Calculated properties

Compound	Symmetry	System	Functional	Remark	Result	measured
CdHgSSe	R3m	-	HSE06+D3(BJ)	-	theoretical minimum direct energy gap 0.692 eV	-
GeO2	-	(001) film, about 11 Å thick, with S for the outermost O	PBE0@PBE	-	conduction band minimum below the vacuum level 4.65 eV	-
Cu$_2$NiPt	Pmm2	-	EAM (force field)	-	Hill shear modulus 57.37 GPa; polycrystalline Young's modulus (Hill) 154.7 GPa; Poisson's ratio (Voigt–Reuss–Hill average) 0.349; v$_L$ (polycrystal) 4.286 km s⁻¹; transverse elastic wave velocity in the polycrystal 2.066 km s⁻¹; Debye temperature from elastic constants 304.0 K	-
Al$_2$CrMnO$_4$Cl$_4$	Fmm2	-	LDA+U	-	magnetization M 0.58 Bohr magnetons per atom	-
Al$_2$GaAs$_3$	Cm	-	r2SCAN meta-GGA	-	unit-cell edge length a 6.948 Å; lattice parameter b 12.04 Å; lattice constant c 4.013 Å	-
GeSi2N4	P21/m	neutral Cu interstitial, 28-atom cell	PW91	doubtful: the moment doesn't fit the electron count, so bands are partly filled on this k-mesh	total spin magnetic moment of the cell 0.541 Bohr magnetons; max. atomic spin moment m$_s$ 0.127 Bohr magnetons	-
AlGa$_2$InP$_4$	Cm	V$_{\mathrm{Ga}}^{0}$ (site 1 of 2), supercell size: 32 atoms, reference: pure elements	DFT (PBEsol)	-	formation energy E$_f$ 3.99 eV	-
ordered In0.5Ga0.25Al0.25As	R3m	Hg replacing Ga, 1/4 substitution	DFT-LDA	-	unit-cell edge length a 4.127 Å; lattice constant c 40.67 Å; average distance from the dopant site to its 4 nearest neighbors 2.575 Å; change in average atomic volume 0.906 %	-
VTiHf$_2$O$_8$	P1	Vac$_{\mathrm{O}}^{0}$ (next to 2 Hf and 1 V), supercell size: 36 atoms, reference: pure elements	r2SCAN meta-GGA	doubtful	formation energy E$_f$ 5.81 eV	-
ordered ZnSe$_{0.75}$Te$_{0.25}$	Amm2	-	r2SCAN+D3(BJ)	-	volume 23.5 Å3/atom	-
BN	Fmm2	two-dimensional structure, 3 monolayers	HSE06@PBE	-	theoretical E$_g$ 5.13 eV	BN (hexagonal, trilayer, P63/mmc): band gap = 6.2 eV (few layers, doped, 3 layers, 4.7 K, scanning tunnelling spectroscopy)
InBi	P63/mmc	-	DFT (PBE)	-	density of states within about 0.4 eV of the Fermi energy 0.624 states/eV per atom	-
ordered Ge$_{0.4}$Si$_{0.6}$	C2/m	(100)-oriented surface, d$_{slab}$ = 11.4 Å, hydrogen termination	HSE06@PBE	-	theoretical E$_g$ 1.72 eV	-
ordered InTe$_{0.5}$Se$_{0.5}$	Pmn2$_1$	two-dimensional structure, 2 monolayers	r2SCAN+D3(BJ)	-	conduction band minimum below the vacuum level 4.21 eV	-
HfSiC$_2$	R3m	(11$\bar{2}$0)-oriented surface, 5.0-Å-thick slab	DFT (PBE)	doubtful: the gap is so narrow that the bands may be crossed or inverted	theoretical E$_g$ 0.06 eV	-
3C-SiC	-	(110)-oriented surface, d$_{slab}$ = 10.8 Å, hydrogen termination	DFT (PBE)	-	conduction band minimum below the vacuum level 3.26 eV	-
BiSbSTe$_2$	-	two-dimensional structure	DFT (PBEsol)	doubtful	conduction band minimum below the vacuum level 4.07 eV	-
SnGeO4	I41md	-	DFT (PBEsol)	doubtful	ε$_s$ 16.4	-
wurtzite HgTe	P6$_3$mc	-	PBEsol+D3	-	volume 33.9 Å3/atom	HgTe (F-43m): volume = 34.01 Å³/atom (diffraction)
Ga2Ge2O7	C2/c	-	DFT (PBE)	-	wavenumber of the lowest-lying optical phonon at the Brillouin zone centre (negative if imaginary) 80.90 cm-1	-
ferroelectric orthorhombic ZrO$_2$	-	(100)-oriented surface, 7.9-Å-thick slab	rSCAN	doubtful: a label or description may not fit the structure that was computed	VBM depth below vacuum 7.71 eV	-
BiY$_2$O$_2$	I4/mmm	-	DFT (PBE)	doubtful	density of states within about 0.2 eV of the Fermi energy 0.118 states/eV per atom	-
CdCaSi$_2$O$_6$	C2/c	Cd$_{\mathrm{Ca}}^{0}$, supercell size: 40 atoms, reference: pure elements	r2SCAN+rVV10	doubtful: it includes the strain energy of another functional's geometry	formation energy E$_f$ 4.60 eV	-
SnCu$_3$	P6$_3$/mmc	-	DFT (PBE)	-	theoretical E$_g$ 0.00 eV	SnCu3 (phase not stated): band gap = 0 eV (a metal, no gap)